Computed values

1. trigonal Au₅Ag₄Bi [P3m1], using the Au₅In₄Bi cell parameters: DFT-HSE06 density of states within about 0.2 eV of the Fermi energy 0.320 states/eV per atom
2. tetragonal Zr₄N₂O₅ [I4cm], -2% (110) biaxial strain: DFT-PBEsol lowest zone-center optical phonon frequency (negative if imaginary) 134.4 1/cm, mean electronic dielectric constant ε∞ 6.589, long-wavelength index of refraction (isotropic average) 2.567
3. Zn2HfZrN4 [P2/m]: HISS+SOC (remark: doubtful) orientationally averaged effective hole mass (harmonic average) 0.557 m_e
4. trigonal barium zincate [P3₁21], uniaxial strain ∥ [0001]: +2%, transverse dimensions constant: MACE-MPA-0 (machine-learned potential) strain energy per atom 2.393 meV/atom, applied uniaxial stress (σ > 0 for tension) 2.130 GPa
5. tetragonal Au₅Zn₄Al [P4/mmm]: DFT-r2SCAN calculated band-gap energy 0.0 eV
6. hexagonal Cd₃PdGa₃Sn₂ [P6̄2m]: DFT-r2SCAN (remark: doubtful) density of states within about 0.2 eV of the Fermi energy 0.429 states/eV per atom
7. cubic PdAuAgIn [F4̄3m]: MACE-MPA-0 (machine-learned potential) C11 95.01 GPa, C12 109.1 GPa, C44 48.92 GPa
8. orthorhombic Cr₂Te₂BrI [Pmm2], collinear AFM, moments changing sign from one (010) plane to the next: HSE03 net magnetization 0.1 μ_B/atom
9. cubic titanium disulfide [Pa3̄]: rev-vdW-DF2 S-wave velocity of the polycrystalline material 3.330 km/s, Debye temperature ΘD from the average sound velocity 426.4 K; vs experiment: TiS2 (P-3m1): Debye temperature = 234 K (calorimetric, from T^3 term below 7 K, low-temperature heat capacity)
10. CoRh3Bi4P4 [P1]: MACE-MPA-0 (machine-learned potential) Voigt–Reuss–Hill shear modulus 40.88 GPa, Hill-averaged Young's modulus 107.5 GPa, Hill-averaged Poisson ratio 0.315, polycrystalline P-wave velocity 4.033 km/s, S-wave velocity of the polycrystalline material 2.095 km/s, Debye temperature ΘD from the average sound velocity 258.4 K
11. rhombohedral Mn₃Cr₅Fe₃Si₅ [R3m], +3% (0001) biaxial strain: DFT-r2SCAN (remark: doubtful) net magnetization 1.4 μ_B/atom
12. monoclinic C₃₂H₁₆O₆ [P2₁/c]: PET-OMAD-S+D3(BJ) (machine-learned potential) cell volume per atom 10 A^3/atom; vs experiment: volume = 10.56 Å³/atom (diffraction)
13. tetragonal Rh₈Ge [I4/mmm]: PET-MAD-S 1.6 (machine-learned potential) lowest zone-center optical phonon frequency (negative if imaginary) 105.2 1/cm
14. C14H12F4At2N2 [P21/c]: optB88-vdW (remark: doubtful) average electron effective mass 2.80 m_e
15. orthorhombic PtNi₃Si₄ [Cmc2₁]: DFT-r2SCAN cell volume per atom 13 A^3/atom
16. orthorhombic InGaS₃ [Cmc2₁], -1.2% (010) biaxial strain: r2SCAN+D3(BJ) calculated minimum direct band gap 2.613 eV; vs experiment: unstrained InGaS3 (P61): band gap = 2.73 eV (imaging spectroscopic ellipsometry)
17. orthorhombic Nb₅Pb [Cmmm], +1% (010) biaxial strain, out-of-plane dimension fixed: DFT-HSE06 density of states within about 0.2 eV of the Fermi energy 0.637 states/eV per atom, strain energy per atom 4.365 meV/atom, average in-plane stress (σxx + σyy)/2 (tensile > 0) 3.622 GPa
18. Nb3CrAl2B2 [P3m1]: DFT-PBEsol (remark: without LO-TO splitting) highest Γ-point phonon frequency 675 1/cm
19. Nb2Mn3Al [Cmmm]: DFT-r2SCAN net magnetization 1.0 μ_B/atom
20. La2Fe2O3S2 [I4/mmm], spins ferromagnetic: DFT-PBEsol a-axis length 3.944 Å, lattice parameter c 17.59 Å, crystallographic density Dx 6.088 g/cm^3, mean distance to the closest neighbouring atom 2.261 Å; vs experiment: La2Fe2O3S2 (tetragonal layered oxychalcogenide, I4/mmm): a = 4.045, c = 17.904 Å (290 K, neutron powder diffraction)
21. alpha-Ta₃Ge, using the Ta₃Si cell parameters: DFT-HSE06 calculated band-gap energy 0.0 eV; vs experiment: unstrained Ta3Ge (A15 (Cr3Si type), Pm-3n): band gap = 0 eV (a metal, no gap)
22. Ga5Al3Se5S3 [P3m1], at 6 GPa: HSE12 calculated minimum direct band gap 2.849 eV
23. monoclinic SrSbO₃ [C2/m]: TASK E_onset (α = 10 μm⁻¹) 2.513 eV, reflectance at 589 nm 18.74 %, RI at 589 nm 2.527, extinction coefficient k at 589 nm 0.000, RI at 193 nm 1.782, extinction coefficient k at 193 nm 0.532
24. orthorhombic PbHfSe₃ [Amm2]: DFT-r2SCAN (remark: doubtful: two programs disagree under PBEsol) extinction coefficient k at 193 nm 1.676